DFT results

Calculations on the (010) surface of FeCo (Cmmm) (4.0 Å film) with GGA-PBE yield an E$_{vac}$ − E$_{F}$ of 4.81 eV. Calculations on Cs$_{3}$N$_{2}$Y$_{3}$ (P$\bar{6}$2m, hexagonal) with GGA-PBE yield a near-Fermi-level density of states (DOS, window half-width ≈ 0.4 eV) of 0.958 states/eV per atom. With vdW-DF-cx, we obtain for a Cd atom occupying a Ga lattice site (Cd$_\text{Ga}$) (next to 1 In and 3 Se) in Ga$_{2}$In$_{2}$Se$_{3}$Te (P3m1, trigonal) (1/8 substitution) (remark: doubtful) a cell spin magnetic moment of 0.000 μB and a largest local magnetic moment (spin contribution) of 0.000 μB. With SevenNet-0 (machine-learned potential), we obtain for Cu$_{5}$Mn (P2/m, monoclinic) a lowest optical-branch frequency at the BZ center (negative for an imaginary mode) of 84.91 cm^-1. Calculations on wurtzite InN (P63mc) with DFT-LDA yield a ΔE$_{f}$ of -0.21 eV per atom. In the lab, it shows a formation enthalpy of -21 kJ/mol (wurtzite, 298 K). Calculations on CGe$_{5}$Si$_{2}$ (11$\bar{2}$0) (P3m1, trigonal) (3.8 Å thin film) with DFT-LDA yield a computed VBM–CBM gap of 0.44 eV. With WC, we obtain for a Zn atom occupying an Au lattice site (Zn$_\text{Au}$) in AuCrO$_{2}$ (R$\bar{3}$m, rhombohedral) (doped with 25% zinc) (remark: doubtful: the moment doesn't fit the electron count, so bands are partly filled on this k-mesh) a computed largest E$_{g}$ near the Fermi energy of 0.250 eV and a computed ε(lowest unoccupied) − ε(highest occupied) of 0.000 eV. Calculations on CrFe$_{4}$ (100) (C2/m, monoclinic) (17.2 Å thin film) with GGA-PBE (remark: doubtful) yield a magnetization M of 1.70 μB per atom. Calculations on NiAs-type CrTe (11$\bar{2}$0) (6.1 Å thin film) with GGA-PBEsol yield a mean distance to the closest neighbouring atom of 2.695 Å, a z$_{max}$ − z$_{min}$ of the slab's atomic positions of 4.164 Å and a shortest interatomic distance of 2.680 Å. With GGA-PBEsol, we obtain for Si5C3 (P3m1) (remark: doubtful: it includes the strain energy of another functional's geometry) an enthalpy of mixing ΔH$_{mix}$ with respect to pure P63/mmc carbon and P63/mmc silicon of 89.02 meV atom⁻¹. Calculations on a Sb atom occupying a Bi lattice site (Sb$_\text{Bi}$) (site 2 of 3) in nevskite (BiSe) (1/18 substitution) with PBE+D3(BJ) yield a unit-cell edge length a of 4.204 Å, a unit-cell edge length c of 22.64 Å, an average of the 6 shortest interatomic distances from the doping site of 2.918 Å and a volume change per atom of -0.459 %. Calculations on a sheet of Zr2Te2P with GGA-PBEsol yield an E$_{vac}$ − E$_{F}$ of 5.10 eV. Calculations on CdMgS$_{3}$SeZn$_{2}$ (Cm, monoclinic) with PET-OMat-S (machine-learned potential) yield a ΔE$_{f}$ of -0.88 eV per atom. With DFT-LDA, we obtain for a free-standing 2D crystal of MoSSe (C2/m, monoclinic) (2 layers thick) a cleavage energy E$_{cl}$ of 0.30 J/m². Calculations on Au$_{2}$P$_{2}$Pb (Cmcm, orthorhombic) with DFT-LDA yield a ΔE$_{f}$ of -0.16 eV per atom. Calculations on CoFeMn (11$\bar{2}$0) (P3m1, trigonal) (3.6 Å thin film) with DFT-LDA (remark: doubtful) yield an E$_{vac}$ − E$_{F}$ of 4.80 eV. Calculations on As$_{3}$Ga$_{5}$P$_{2}$ (11$\bar{2}$0) (R3m, rhombohedral) (8.0 Å thin film) with r²SCAN yield a computed VBM–CBM gap of 1.41 eV. When bulk GaAs0.6P0.4 (alloy, F-43m) is measured, the band gap is 1.91 eV (300 K). Calculations on Br$_{4}$CdZn (C2/m, monoclinic) with PBE+D3(BJ) yield an arithmetic mean of the Voigt and Reuss shear moduli of 10.39 GPa, a Young's modulus (Voigt–Reuss–Hill average) of 26.83 GPa and a ν$_{VRH}$ of 0.291. Calculations on GeSiTi (P2/c, monoclinic) with GGA-PBE yield a unit-cell edge length a of 6.075 Å, a b of 4.935 Å, a unit-cell edge length c of 6.071 Å, a mass per unit volume of 5.424 g/cc, a mean distance to the closest neighbouring atom of 2.569 Å and a conventional-cell β of 91.54 deg. Calculations on a neutral Ge vacancy defect (Vac$_\text{Ge}$) (site 6 of 6) in Ge$_{2}$SeTe (P3m1, trigonal) (36-atom supercell, elemental reference states) with PET-MAD-S 1.6 (machine-learned potential) yield a formation energy E$_{f}$ of 0.10 eV. Calculations on the (010) surface of CoAuSi2 (Pmn21) (16.4 Å film) with GGA-PBE yield a mean distance to the closest neighbouring atom of 2.350 Å, a z$_{max}$ − z$_{min}$ of the slab's atomic positions of 15.00 Å and a shortest interatomic distance of 2.230 Å. Calculations on a neutral Hf vacancy defect (Vac$_\text{Hf}$) in anatase HfO$_{2}$ (calculated in a cell of 30 atoms) with HSE06@PBE yield a computed largest E$_{g}$ near the Fermi energy of 4.115 eV, a computed ε(lowest unoccupied) − ε(highest occupied) of 1.719 eV, a cell spin magnetic moment of 4 μB and a largest local magnetic moment (spin contribution) of 0.376 μB. In the lab, undoped HfO2 (phase not stated) shows a band gap of 5.65 eV (indirect). Calculations on CNNb$_{2}$ (10$\bar{1}$0) (R$\bar{3}$m, rhombohedral) (4.5 Å thin film) with DFT-LDA yield an E$_{vac}$ − E$_{F}$ of 4.48 eV. With r2SCAN+rVV10, we obtain for a Nb atom occupying a Ta lattice site (Nb$_\text{Ta}$) in MoS$_{4}$Ta (P$\bar{6}$m2, hexagonal) (1/4 substitution) (remark: doubtful) a near-Fermi-level density of states (DOS, window half-width ≈ 0.4 eV) of 0.324 states/eV per atom. With PBE0@PBE, we obtain for CGe$_{2}$O$_{2}$ (I$\bar{4}$m2, tetragonal) a computed E$_{g}$^dir of 3.568 eV. With DFT-LDA, we obtain for PtS$_{4}$Sn (P2/m, monoclinic) an electron effective mass m* of 0.46 m_e. With r²SCAN, we obtain for CHfNbP (P4/mmm, tetragonal) a near-Fermi-level density of states (DOS, window half-width ≈ 0.4 eV) of 0.433 states/eV per atom and a Γ-point frequency of the computational cell's topmost phonon branch of 452.8 cm^-1. Calculations on Ti (110) (Fm$\bar{3}$m, cubic) (18.6 Å thin film) with CHGNet 0.3.0 (machine-learned potential) yield a surface energy per unit area of 0.99 J/m². As measured, Ti (phase not stated) has a mean surface energy of 1.69 J/m² (at the melting point). Calculations on As$_{3}$Br$_{2}$ClMn$_{2}$P$_{2}$ (Cm, monoclinic) with vdW-DF-cx yield a near-Fermi-level density of states (DOS, window half-width ≈ 0.4 eV) of 0.230 states/eV per atom, a degree of spin polarisation around E$_{F}$ of 20.79 % and a largest local magnetic moment (spin contribution) of 4.052 μB. With GGA-PBE, we obtain for CoNi$_{2}$S$_{4}$ (I4$_{1}$/amd, tetragonal) a unit-cell edge length a of 6.638 Å and a unit-cell edge length c of 9.388 Å. Calculations on a B atom occupying a N lattice site (B$_\text{N}$) (next to 2 Hf and 4 Zr) in HfN$_{2}$Zr (P4/mmm, tetragonal) (1/16 substitution) with r2SCAN+rVV10 (remark: doubtful: it includes the strain energy of another functional's geometry) yield a substitution energy E$_{sub}$ of 2.28 eV. Calculations on Si$_{4}$TaTi (010) (Amm2, orthorhombic) (5.3 Å thin film) with GGA-PBEsol yield a near-Fermi-level density of states (DOS, window half-width ≈ 0.2 eV) of 0.632 states/eV per atom.